Calculated properties

W₂TiTa [No. 225] by rSCAN => calculated band gap 0.0 eV
InCa₂SbO₆ [No. 12] by HSE06 hybrid DFT => calculated band gap 3.9 eV; vs experiment: InCa2SbO6 (P21/c): band gap = 4.5 eV (powder, diffuse reflectance)
Pd₂Ti₂La [No. 69] by HSE06 hybrid DFT => N(E) within ~0.4 eV of E_F 0.697 states/eV per atom
ZnCdMgO₃ [No. 164], -1% uniaxial strain along [0001] by r2SCAN meta-GGA => a 3.105 Å, c-axis lattice parameter 15.25 Å, crystallographic density D_x 6.526 g/cc, average nearest-neighbor distance ⟨d_NN⟩ 2.164 Å, shortest bond length from Mg to its first coordination sphere 2.125 Å, largest Mg–ligand distance in the first coordination shell 2.134 Å
LiGaO2 [I-42d] by WC => cell volume per atom 11 Å³ per atom; vs experiment: LiGaO2 (Pna21): volume = 10.75 Å³/atom (diffraction)
InIr₇ [No. 225] by r2SCAN meta-GGA => a 7.784 Å, crystallographic density D_x 20.57 g/cc, average nearest-neighbor distance ⟨d_NN⟩ 2.752 Å
Rh₃Zr₂Y [No. 123] by PET-OMat-S (machine-learned potential) (remark: without LO-TO splitting) => highest Γ-point phonon frequency 192 cm^-1
Sn₂Rh [No. 140], +1% biaxial strain in the (110) plane by r2SCAN meta-GGA => cell volume per atom 20 Å³ per atom; vs experiment: unstrained Sn2Rh (I4/mcm): volume = 19.37 Å³/atom (diffraction)
AgAu₃ [No. 25] by HSE06 hybrid DFT => lowest ω_opt(Γ) (< 0 if imaginary) 46.34 cm^-1
In4AlN5 [Imm2] by B1WC => calculated band gap 1.0 eV
heazlewoodite (nickel subsulfide) by r²SCAN-L => E_form -0.4 eV atom⁻¹; vs experiment: formation enthalpy = -51.6 kcal/mol (298 K)
AlCd₂Ca₃ [No. 123] by HSE06 hybrid DFT => cell volume per atom 28 Å³ per atom
InRuSc₂ [No. 123], at 1 GPa by r2SCAN meta-GGA => calculated band gap 0.0 eV
Na2AuCoO4 [Cm], +0.75% biaxial strain in the (100) plane by r2SCAN meta-GGA => highest Γ-point phonon frequency of the simulation cell 670.3 cm^-1, highest spin moment of any atom 1.625 Bohr magnetons, E(ε) − E(0) 0.506 meV per atom, avg. in-plane stress (+ = tension) 0.769 GPa
IrLaCa₂Sr [No. 123] by DFT (PBEsol) => E_form -0.2 eV atom⁻¹
alpha′-Ag3In [Pm-3m], +3.6% shear strain between [110] and [001] by r2SCAN meta-GGA (remark: without LO-TO splitting) => highest Γ-point phonon frequency 151 cm^-1
ordered Mg₀.₂Hg₀.₂Zn₀.₆S₀.₆Te₀.₄ [No. 8] by DFT (PBEsol) => bulk modulus K 57 GPa
WTa₂Ti [No. 71] by SOGGA => calculated band gap 0.0 eV
Ga₂Co₂Ge [No. 164] by DFT (PBEsol) => elastic stiffness coefficient c33 306.8 GPa, elastic stiffness coefficient c44 76.76 GPa, orientationally averaged unscreened plasma frequency 4.721 eV, in-plane Drude plasma frequency 5.074 eV, Drude plasma frequency for light polarized along c 3.920 eV, direction-averaged resistivity scaling figure of merit (ρ_0λ) 9.889 10⁻¹⁶ Ω m²
SrIrGe3 [Fmm2] by r2SCAN meta-GGA => cell volume per atom 20 Å³ per atom
MgPd2In3 [P6/mmm] by r²SCAN+SOC => N(E) within ~0.2 eV of E_F 0.341 states/eV per atom
VZr₂C [No. 187] by DFT (PBEsol) => cell volume per atom 16 Å³ per atom
InAl4P2Sb3 [R3m] by r²SCAN+D3(BJ)-ATM => cell volume per atom 26 Å³ per atom
Ga₃ZrHf₂ [No. 65], +1.5% biaxial strain in the (001) plane by HSE06 hybrid DFT (remark: without LO-TO splitting) => highest Γ-point phonon frequency 216 cm^-1